First-principles data

## Ag2HfI6 [R-3]
r²SCAN+D3(BJ) results
formation enthalpy: -0.93 eV per atom

## TiS [P63/mmc], -3.6% uniaxial strain along [1-100]
PBEsol+DMFT results
maximum long-time d-shell magnetic moment in the paramagnetic phase: 0.154 μ_B
largest instantaneous d-shell moment m_inst: 1.613 μ_B
quasi-particle mass in units of the bare band mass: 1.243

## CuFePtNi3 [P4mm]
MACE-MPA-0 (machine-learned potential) results
volume per atom: 12.2 A^3/atom

## WTiC2 [P-6]
PET-OMat-S (machine-learned potential) results
remark: without LO-TO splitting
top zone-centre optical mode: 812 cm⁻¹

## V3W2 [R-3m]
LDA results
computed Eg: 0.00 eV

## CaTl2SnSe4 [I-42m]
BEEF-vdW results
formation enthalpy: -0.81 eV per atom

## MgCd2S2Te [P3m1]
LDA results
Voigt–Reuss–Hill shear modulus: 15.68 GPa
Young's modulus (Voigt–Reuss–Hill average): 42.97 GPa
single-crystal elastic constant C11: 82.44 GPa
single-crystal elastic constant C12: 45.26 GPa
single-crystal elastic constant C13: 38.76 GPa
single-crystal elastic constant C33: 87.20 GPa

## CaGe4O9 [C2]
GGA-PBEsol results
B0: 119 GPa

## ordered In0.25Al0.75P0.75As0.25 [Pmm2]
PET-OMat-S (machine-learned potential) results
formation enthalpy: -0.48 eV per atom

## Sc3AsS2Se4 [Cm], +2.25% uniaxial strain along [010], other dimensions held
LDA results
E_strain: 3.986 meV atom⁻¹
axial stress under uniaxial loading (tensile positive): 2.605 GPa

## AgSbF6 [R-3]
GGA-PBEsol results
remark: doubtful
directionally averaged hole effective mass (harmonic mean): 4.310 m0

## La2Rh [P-3m1]
N12 results
computed Eg: 0.00 eV

## TaRu2In [Fm-3m]
HSE results
remark: doubtful
computed Eg (direct): 0.462 eV

## GeNi3Si2 [P4mm], on the lattice of PtNi3Si2
MS2 results
N(E) within ~0.2 eV of EF: 0.455 states/eV per atom

## NiCoS2 [P-4m2], +1% uniaxial strain along [100]
r²SCAN+rVV10 results
N(E) within ~0.4 eV of EF: 0.672 states/eV per atom
Γ-point frequency of the computational cell's topmost phonon branch: 343.9 cm⁻¹
max. atomic spin moment ms: 1.864 μ_B
E_strain: 0.652 meV atom⁻¹
axial stress under uniaxial loading (tensile positive): 1.215 GPa

## RbLiCaTe2 [I-4m2]
HSE results
computed Eg (direct): 3.413 eV

## Ga [R-3m], at 1 GPa
r²SCAN results
remark: without LO-TO splitting
top zone-centre optical mode: 291 cm⁻¹
measured: Ga (Cmce) at ambient pressure: highest zone-centre phonon = 246 cm⁻¹ (Raman scattering)

## Pt [Fm-3m], +3% uniaxial strain along [001], other dimensions held
SCAN results
computed Eg: 0.00 eV
measured: unstrained Pt (Fm-3m): band gap = 0 eV (a metal, no gap)

## HfSn2Se6 [C2/m]
HSE results
remark: doubtful: it includes the strain energy of another functional's geometry
formation enthalpy: -0.73 eV per atom

## SC16 GaAs [Pa-3]
r²SCAN50 results
computed Eg: 2.05 eV
measured: GaAs (phase not stated): band gap = 1.42 eV (approximate, undoped)

## Nb2C [P-3m1]
r²SCAN results
N(E) within ~0.2 eV of EF: 0.331 states/eV per atom
Fermi-surface average of vF: 3.375 10⁵ m/s
orientationally averaged unscreened plasma frequency: 3.108 eV
unscreened plasma energy in the basal plane: 3.012 eV
product of resistivity and electron mean free path, averaged over directions: 25.42 10⁻¹⁶ Ω m²
basal-plane ρλ: 26.94 10⁻¹⁶ Ω m²

## ordered KNa0.5Li0.5S0.5Se0.5 [Pmm2]
GGA-PBEsol results
B0: 26 GPa

## Zr2TaSiC4 [P3m1], +3% biaxial strain in the (11-20) plane, other dimensions held
r²SCAN results
N(E) within ~0.2 eV of EF: 0.408 states/eV per atom
E_strain: 30.43 meV atom⁻¹
mean in-plane stress (negative in compression): 10.61 GPa

## Ta5Rh [P4/mmm], +2% biaxial strain in the (001) plane, other dimensions held
GGA-PBEsol results
remark: without LO-TO splitting
top zone-centre optical mode: 177 cm⁻¹

## LuF3 [Pm-3m], started as R-3c
r²SCAN results
relative energy E_rel (reference: Pm-3m structure): 0.00 meV atom⁻¹

## CaRuO4 [I41/a]
vdW-DF-cx results
remark: doubtful: it includes the strain energy of another functional's geometry
formation enthalpy: -1.80 eV per atom

## Cs2GeF6 [Fm-3m]
GGA-PBEsol results
computed Eg: 6.24 eV

## ordered Cd0.25Hg0.75Se [Pm-3m]
HSE03 results
computed Eg: 0.00 eV

## AlBN2 [R3m]
GGA-PBEsol results
lowest optical-branch frequency at the BZ center (negative for an imaginary mode): 301.0 cm⁻¹
mean κ_lat (T = 300 K): 31.37 W/m·K
lattice thermal conductivity perpendicular to the c axis at room temperature: 27.20 W/m·K
average lattice thermal conductivity of the isotopically pure crystal at room temperature: 31.75 W/m·K

## CuGePSe [R3m], on the lattice of CuGePS
HSE results
lowest optical-branch frequency at the BZ center (negative for an imaginary mode): 51.35 cm⁻¹

## Ag2SnPbBr6 [Cm]
r²SCAN results
average high-frequency dielectric constant: 4.012
directionally averaged long-wavelength refractive index: 2.003

## kappa-Co3AlC
r²SCAN results
formation enthalpy: -0.12 eV per atom